r²SCAN gives Co<sub>6</sub>Zn<sub>3</sub>SiGe<sub>2</sub> (Cmmm) an E<sub>f</sub> of -0.1 eV atom⁻¹. r²SCAN predicts that Cr<sub>3</sub>B<sub>4</sub> (Immm) has an average DOS within approximately ±0.2 eV of the Fermi level of 0.596 states/eV per atom. r²SCAN gives SrSbBiO<sub>6</sub> (P312) (+3% strain along [11-20], no Poisson relaxation) (remark: without LO-TO splitting) a top zone-centre optical mode of 626 cm⁻¹. BLYP predicts that CaZn (Pm-3m) has an average DOS within approximately ±0.2 eV of the Fermi level of 0.678 states/eV per atom, a Fermi velocity averaged over the Fermi surface of 6.163 10⁵ m/s, a direction-averaged Drude plasma frequency of 5.787 eV and an orientation-averaged ρλ product of 11.08 10⁻¹⁶ Ω m². SevenNet-l3i5 (machine-learned potential) gives B2NP (R3m) (+1.5% biaxial strain in the (0001) plane, other dimensions held) a lowest ω<sub>opt</sub>(Γ) (< 0 if imaginary) of 178.0 cm⁻¹. OFR2 predicts that NbPd<sub>2</sub>Al (P4/mmm) has an average DOS within approximately ±0.4 eV of the Fermi level of 0.596 states/eV per atom. LDA predicts that WC-type ZrSe has a mean atomic volume of 19 A^3/atom. HSE predicts that Cs3TaS2Se2 (Fmm2) has a mean atomic volume of 40 A^3/atom. GGA-PBEsol predicts that MoIr7 (Fm-3m) has an average DOS within approximately ±0.2 eV of the Fermi level of 0.809 states/eV per atom, a G<sub>Hill</sub> of 239.3 GPa, a Young's modulus E in the Hill approximation of 592.9 GPa, a C11 of 633.2 GPa, a C12 of 250.1 GPa and a C44 of 277.8 GPa. r²SCAN gives Ag<sub>2</sub>CO<sub>3</sub> (P2<sub>1</sub>/m) (under an applied pressure of 8 GPa) a Debye temperature from elastic constants of 289.8 K. AM05 predicts that Sc6Sn2SiTe3 (C2/m) (at 1 GPa) has an average DOS within approximately ±0.4 eV of the Fermi level of 0.342 states/eV per atom. r2SCAN+D3(BJ)-ATM predicts that ZnSe (P42/mnm) (remark: without LO-TO splitting) has a top zone-centre optical mode of 234 cm⁻¹. Experimentally, ZnSe (zinc blende, F-43m) has a highest zone-centre phonon of 205 cm⁻¹ (powder, 300 K, Raman scattering). r²SCAN gives AlGaTe<sub>5</sub> (I-4) an average high-frequency dielectric constant of 11.11 and a mean long-wavelength refractive index of 3.334. r²SCAN predicts that Y<sub>3</sub>NiAl<sub>4</sub> (Im-3m) has a mean atomic volume of 21 A^3/atom. optB88-vdW predicts that PbHg<sub>2</sub>ZnS<sub>4</sub> (Pmm2) has a mean atomic volume of 27 A^3/atom. r²SCAN gives CsNaSe (P4/nmm) a lowest ω<sub>opt</sub>(Γ) (< 0 if imaginary) of 49.10 cm⁻¹, an average high-frequency dielectric constant of 3.744, a mean long-wavelength refractive index of 1.935 and a n<sub>e</sub> − n<sub>o</sub> of -0.008. MACE-MPA-0 (machine-learned potential) gives Ba<sub>2</sub>SrCdS<sub>4</sub> (P2/m) a mean atomic volume of 29 A^3/atom. GGA-PBEsol gives SrCdSn2O6 (R3) (remark: doubtful) a harmonic mean of the directional hole effective masses of 2.156 m_e. r²SCAN gives Mg<sub>2</sub>PAt (I-42d) a harmonic mean of the directional hole effective masses of 1.141 m_e. PET-MAD-S 1.6 (machine-learned potential) predicts that SnZrCl<sub>6</sub> (R-3) (under uniaxial strain of +0.8% in the [0001] direction) has an E(ε) − E(0) of 0.129 meV per atom and a uniaxial normal stress (compression negative) of 0.181 GPa. GGA-PBEsol predicts that Ta2TiIr (Fm-3m) (remark: without LO-TO splitting) has a top zone-centre optical mode of 266 cm⁻¹. HSE predicts that LaAu<sub>2</sub>Zn<sub>2</sub>B (P4/mmm) has a calculated band-gap energy of 0.0 eV. LDA gives HgZnSTe (R3m) a mean atomic volume of 25 A^3/atom. MS-PBEl gives ZrNi2As2 (I4/mmm) (remark: doubtful: it includes the strain energy of another functional's geometry) an E<sub>f</sub> of -0.6 eV atom⁻¹.